TaMoNiAl9 in R3, at 10 GPa by r²SCAN => a-axis lattice constant 4.757 angstrom, c-axis lattice parameter 25.82 angstrom, crystallographic density D_x 5.693 g/cm^3, ⟨d_NN⟩ 2.621 angstrom, distance from tantalum to the closest atom in its first coordination shell 2.677 angstrom, distance from Ta to its farthest first-shell neighbor 2.748 angstrom
tin disulfide, 2D sheet, biaxial strain ε_∥ = +2% by DFT-LDA => E_vac − E_CBM 5.51 eV
YRu in P63/mmc by PBEsol+DMFT => highest long-lived on-site d-electron moment in the paramagnetic (PM) phase 0.044 μ_B, maximum instantaneous local moment of a d shell 1.466 μ_B, quasiparticle mass renormalization 1.087
rhombohedral CsKInBi intermetallic in R3m by HSE => V/N 45.5 Å³/atom
cubic copper aluminate in Fd-3m, under uniaxial strain of +1% in the [001] direction by TPSS => magnetic moment per atom 0.14 μ_B/atom
bct tin in I4/mmm by GGA-PBEsol => a-axis lattice constant 3.905 angstrom, c-axis lattice parameter 3.416 angstrom, crystallographic density D_x 7.569 g/cm^3, ⟨d_NN⟩ 3.247 angstrom, shortest Sn nearest-neighbor distance 3.247 angstrom [measured: a = 3.182, c = 5.831 Å (diffraction); Sn (white tin (tetragonal), I41/amd): density = 7.31 g/cm³]
rhombohedral HgZnSSe in R3m, under biaxial strain of +3% in the (0001) plane, other dimensions fixed by GGA-PBEsol (remark: without LO-TO splitting) => highest optical phonon frequency at Γ 251 1/cm
orthorhombic CsGaTe2 (cesium gallium telluride) in Ama2, applied [100]–[001] shear of +0.75% by HSE => calculated smallest valence-to-conduction band gap at the same k-point 2.337 eV, directionally averaged hole effective mass (harmonic mean) 0.827 m0, strain-induced change in total energy -0.007 meV atom⁻¹, shearing stress 0.001 GPa